Calculated properties

## CsKBr2 (Fm-3m), on the lattice of RbKBr2
hybrid DFT (HSE06) results
theoretical smallest direct gap: 5.612 eV

## ZrAuIn (F-43m), -1.5% biaxial strain in the (111) plane
DFT (PBEsol) results
energy relative to the unstrained cell: 7.329 meV/atom
mean in-plane stress, positive in tension: -3.539 GPa

## Hf2Zr2S3Se5 (P3m1), +1.5% biaxial strain in the (0001) plane
TASK results
theoretical smallest direct gap: 1.790 eV

## MgGa2Se4 (P-42m)
r2SCAN+D3(BJ) results
mean electron mass: 0.18 electron masses

## Na2TlInF6 (R3), +1.5% shear strain between [0001] and [11-20]
DFT (r2SCAN) results
lowest optical phonon at the zone centre (negative if imaginary): 51.57 cm⁻¹
mean electronic relative permittivity: 2.358
long-wavelength refractive index (mean over directions): 1.536

## CdZn3S2Se2 (Amm2)
DFT (PBEsol) results
remark: without LO-TO splitting
top optical phonon: 301 cm⁻¹

## HfNb3 (Fm-3m)
hybrid DFT (HSE06) results
remark: doubtful: it includes the strain energy of another functional's geometry
energy of formation: 0.12 eV per atom

## hcp Hf, +0.5% biaxial strain in the (10-10) plane
hybrid DFT (HSE06) results
volume: 22.9 Å³ per atom
lab value: unstrained Hf (P63/mmc): volume = 22.35 Å³/atom (diffraction)

## Pb4S2SeTe (P4mm)
SCAN+rVV10 results
theoretical smallest direct gap: 0.665 eV

## In3AlBi4 (R3m), on the lattice of In3AlSb4
DFT (r2SCAN) results
density of states within about 0.2 eV of the Fermi level: 0.031 states/eV per atom

## Cd4HgS4Te (Imm2)
TASK results
mean electron mass: 0.17 electron masses

## BaZnGe (P63/mmc)
DFT (r2SCAN) results
lowest optical phonon at the zone centre (negative if imaginary): 65.60 cm⁻¹

## Lu2SbO2 (I4/mmm)
MACE-MPA-0 (machine-learned potential) results
elastic constant C44: 22.61 GPa
Poisson's ratio (Hill average): 0.319
longitudinal speed of sound in a polycrystal: 4.015 km/s
transverse speed of sound in a polycrystal: 2.069 km/s
elastic Debye temperature: 261.2 K

## CsKTa2O6 (Fm-3m)
BLYP results
remark: doubtful: it includes the strain energy of another functional's geometry
energy of mixing from KTaO3 and CsTaO3 in the Pm-3m structure: 14.70 meV/atom

## TiZrSn2Sb2 (P4mm)
DFT (PBEsol) results
lowest optical phonon at the zone centre (negative if imaginary): 75.04 cm⁻¹

## MgCd2HgS4 (I-42m), -0.5% biaxial strain in the (001) plane
DFT (r2SCAN) results
lowest optical phonon at the zone centre (negative if imaginary): 41.28 cm⁻¹
mean electronic relative permittivity: 5.498
long-wavelength refractive index (mean over directions): 2.345

## MgVBr4 (P2/m)
vdW-DF-cx results
net moment: 0.50 μB per atom

## CaLaIrCu (Amm2)
hybrid DFT (HSE06) results
transverse speed of sound in a polycrystal: 1.939 km/s
elastic Debye temperature: 224.0 K

## MgTlBiCl6 (P312), -1.2% biaxial strain in the (11-20) plane
DFT (r2SCAN) results
energy relative to the unstrained cell: 0.546 meV/atom
mean in-plane stress, positive in tension: -0.233 GPa

## PbSi3O8 (P2/m)
hybrid DFT (HSE06) results
theoretical smallest direct gap: 2.921 eV

## Tl2SiSe3 (P-1)
DFT (PBEsol) results
volume: 27.9 Å³ per atom

## La2O2Se (I4/mmm), -1% biaxial strain in the (001) plane
PET-OMat-S (machine-learned potential) results
energy relative to the unstrained cell: 2.448 meV/atom
mean in-plane stress, positive in tension: -1.897 GPa

## HfZrV10 (C2/m), +1.6% biaxial strain in the (001) plane
DFT (PBEsol) results
theoretical band gap: 0.00 eV

## ScLa2Y (I-4m2)
mBEEF results
volume: 32.5 Å³ per atom

## Rh3Ru (Pm-3m)
optB86b-vdW results
remark: without LO-TO splitting
top optical phonon: 218 cm⁻¹

## Cu2FeSiS4 (I-42m)
SevenNet-l3i5 (machine-learned potential) results
remark: not the ground state; without LO-TO splitting
top optical phonon: 462 cm⁻¹

## TiMnRhGe (F-43m)
HISS results
theoretical smallest direct gap: 2.096 eV
hole mass (harmonic mean over directions): 0.357 m_e

## KCuCl2 (I-42d), +0.75% biaxial strain in the (001) plane
hybrid DFT (HSE06) results
theoretical band gap: 3.02 eV

## Nb5Zn (Cmmm)
DFT (PBEsol) results
lowest optical phonon at the zone centre (negative if imaginary): 99.40 cm⁻¹

## CsRbTe2 (Pmc21)
DFT (PBEsol) results
volume: 40.5 Å³ per atom

## Pd2AuIn (P4/mmm)
MACE-MPA-0 (machine-learned potential) results
elastic constant C44: 64.84 GPa
Poisson's ratio (Hill average): 0.348
longitudinal speed of sound in a polycrystal: 3.901 km/s
transverse speed of sound in a polycrystal: 1.885 km/s
elastic Debye temperature: 244.6 K

## Y4Al3GaO12 (P-1)
HSE06+BSE results
binding energy of the lowest direct exciton: 0.752 eV
energy of the lowest bright exciton: 6.710 eV
refractive index at 589 nm with excitons: 1.988